When Ir4Al5Ge (space group Cmmm) is calculated with rMS-RPBEl, the formation enthalpy is -0.60 eV atom⁻¹. When η-AuSn4 (space group Ccce, no. 68) is calculated with r2SCAN meta-GGA, the mean atomic volume is 25.5 Å³/atom. When AuSn4 (Aea2) is measured, the volume is 24.84 Å³/atom (diffraction). When Sc2InSe (space group R3m, no. 160) is calculated with LDA (VWN), the calculated band gap is 0.00 eV. We ran r2SCAN meta-GGA on IrCu4Ag (space group P3m1, no. 156) and found that its mass per unit volume is 11.70 g cm⁻³, its mean distance to the closest neighbouring atom is 2.560 Å, its lattice parameter a is 2.651 Å, its unit-cell parameter c is 12.92 Å and its average nearest-neighbor distance at the 12-coordinate Cu site is 2.607 Å. We ran GGA-PBEsol on Cu7Fe (space group Fm-3m) (remark: not the ground state) and found that its mass per unit volume is 9.109 g cm⁻³, its mean distance to the closest neighbouring atom is 2.527 Å, its lattice parameter a is 7.147 Å and its average nearest-neighbor distance at the 12-coordinate Cu site is 2.527 Å. We ran r²SCAN+SOC on Ti3Mo4 (space group I4/mmm, no. 139) (biaxially strained by +1.6% in the (001) plane, cell otherwise fixed) and found that its average DOS within approximately ±0.2 eV of the Fermi level is 1.029 states/eV per atom. We ran optB86b-vdW on MoMn2Al5 (space group I4/mmm) (remark: doubtful: it includes the strain energy of another functional's geometry) and found that its formation enthalpy is -0.23 eV atom⁻¹. We ran DFT-LDA on CoCu5Pd3 (space group Imm2, no. 44) (external pressure of 20 GPa) and found that its magnetic moment is 0.21 Bohr magnetons per atom. We ran rVV10 on C4Cl4S3 (space group P-1, no. 2) ((001) biaxial strain, ε = -0.75%) and found that its mean atomic volume is 20.1 Å³/atom. Measurements on unstrained C4Cl4S3 (P-1) find a volume of 21.18 Å³/atom (180 K, diffraction). We ran r²SCAN+rVV10 on C2As2F12N2Te4 (space group P21/c) (at 4 GPa) (remark: doubtful) and found that its direction-averaged hole mass m_h (harmonic mean) is 1.933 m_e. We ran r2SCAN meta-GGA on ZrAgGe (space group P4/nmm) (on the lattice of ZrCuGe) and found that its average DOS within approximately ±0.2 eV of the Fermi level is 0.352 states/eV per atom. We ran HSE06 hybrid DFT on LaCu3Al2 (space group P6/mmm, no. 191) and found that its calculated band gap is 0.00 eV. We ran r2SCAN meta-GGA on LaCuPb (space group P6_3mc, no. 186) ((10-10) biaxial strain, ε = +1.5%) and found that its mean atomic volume is 25.9 Å³/atom. We ran GGA-PBEsol on Ni6IrPt (space group P4/mmm) (on the lattice of Rh6IrPt) and found that its average DOS within approximately ±0.2 eV of the Fermi level is 1.705 states/eV per atom, its spin polarisation of the electronic states near the Fermi level is -59.95 % and its largest on-site spin moment is 0.888 μB. When Nb7Ge (space group I4/mmm, no. 139) (+3% uniaxial deformation along [110]) is calculated with r2SCAN meta-GGA, the lattice parameter a is 4.691 Å, the unit-cell parameter c is 12.94 Å, the mass per unit volume is 8.440 g cm⁻³, the mean distance to the closest neighbouring atom is 2.843 Å, the minimum first-shell distance around Ge is 2.858 Å and the longest Ge–neighbour distance in the first coordination sphere is 2.858 Å. We ran r²SCAN+D3(BJ) on TiNb3W3Al (space group R3, no. 146) (uniaxial ε_[11-20] = +1.5%, ε_⊥ = 0) and found that its average DOS within approximately ±0.2 eV of the Fermi level is 0.559 states/eV per atom. When LaY5Sb6 (space group C2/m, no. 12) is calculated with r2SCAN meta-GGA, the minimum first-shell distance around Sb is 3.077 Å and the longest Sb–neighbour distance in the first coordination sphere is 3.203 Å. When SrInB2O6 (space group R-3) is calculated with r2SCAN meta-GGA, the formation enthalpy is -2.43 eV atom⁻¹. When gallium orthovanadate (GaVO4) (space group I4_1/amd, no. 141) is calculated with r2SCAN meta-GGA, the onset energy of strong light absorption (abs. coeff. 10/μm) is 3.658 eV, the reflectance at 589 nm is 16.67 %, the n at 589 nm is 2.380, the k (589 nm) is 0.000, the n at 193 nm is 1.535 and the k (193 nm) is 1.108. When Mn3P (space group Cmcm) (-2.4% uniaxial strain along [010]) is calculated with GGA-PBEsol, the average DOS within approximately ±0.2 eV of the Fermi level is 0.889 states/eV per atom, the spin polarisation of the electronic states near the Fermi level is -20.44 %, the largest on-site spin moment is 1.701 μB, the elastic strain energy is 6.551 meV atom⁻¹ and the longitudinal stress in uniaxial tension (+) or compression (−) is -7.781 GPa. When LaCu2Ga2 (space group P4/nmm, no. 129) is calculated with MACE-MPA-0 (machine-learned potential), the bulk modulus B is 71 GPa. When Fe (space group Fm-3m) (spins parallel) is calculated with HSE06 hybrid DFT, the average DOS within approximately ±0.4 eV of the Fermi level is 0.483 states/eV per atom, the spin polarisation of the electronic states near the Fermi level is -65.52 % and the largest on-site spin moment is 2.743 μB. Measurements on Fe (γ (fcc)) find an ordered moment of 0.7 μB (for Fe, precipitates in fcc copper, 1.5-4.6 K, neutron diffraction). We ran r2SCAN meta-GGA on SnSi5Ge6 (space group C222, no. 21) and found that its electron band mass is 0.28 m_e. When As4Te3 (space group R-3m, no. 166) is calculated with rev-vdW-DF2, the average DOS within approximately ±0.4 eV of the Fermi level is 0.211 states/eV per atom. When LuLi4 (space group I4/m, no. 87) is calculated with r2SCAN meta-GGA, the mean atomic volume is 21.9 Å³/atom. When TaW2Al6 (space group C222, no. 21) is calculated with r2SCAN meta-GGA, the lattice parameter a is 4.902 Å, the unit-cell edge length b is 8.446 Å, the unit-cell parameter c is 6.795 Å, the mass per unit volume is 8.388 g cm⁻³ and the mean distance to the closest neighbouring atom is 2.634 Å. When Pd2Co3Pt2Ni (space group I-4m2, no. 119) ((100) biaxial strain, ε = +1.5%) is calculated with PET-OMat-S (machine-learned potential), the mean atomic volume is 13.5 Å³/atom. When lithium metatantalate (LiTaO3) (space group Cmmm, no. 65) is calculated with N12-SX, the calculated direct band gap is 4.636 eV and the direction-averaged hole mass m_h (harmonic mean) is 1.976 m_e. When LiTaO3 (R3c) is measured, the smallest direct gap is 4.9 eV (298 K). We ran TM on MoWIr4Al2 (space group P4/mmm) (on the lattice of MoWIr4Ga2) and found that its average DOS within approximately ±0.2 eV of the Fermi level is 0.314 states/eV per atom. When CaAu2GeS2Se2 (space group C2, no. 5) ((100) biaxial strain, ε = +2.4%) is calculated with r²SCAN+D3(BJ), the calculated band gap is 1.13 eV. When Ni3AgCuAl3 (space group Pmm2, no. 25) is calculated with SevenNet-0 (machine-learned potential), the bulk modulus B is 137 GPa. When LaTiNi (space group Pnma, no. 62) is calculated with r2SCAN meta-GGA, the mass per unit volume is 6.610 g cm⁻³, the mean distance to the closest neighbouring atom is 2.456 Å, the lattice parameter a is 7.485 Å, the unit-cell edge length b is 4.561 Å, the unit-cell parameter c is 7.227 Å and the average first-shell bond length around the La site is 2.674 Å.